How well do first-principles methods describe elpasolite Cs2NaLuCl6?

Formation energy
- calculated, r2SCAN+rVV10: -2.524 eV/atom
- calculated, DFT-PBEsol: -2.188 eV/atom
- experiment: -2390 kJ/mol, or -2.48 eV/atom (formation enthalpy, ideal cryolite (elpasolite), cubic, single crystal, 298 K, solution calorimetry with thermochemical cycle)

Lattice constant a
- calculated, DFT-PBEsol: 10.57 Å
- experiment: 10.655 Å (X-ray powder diffraction)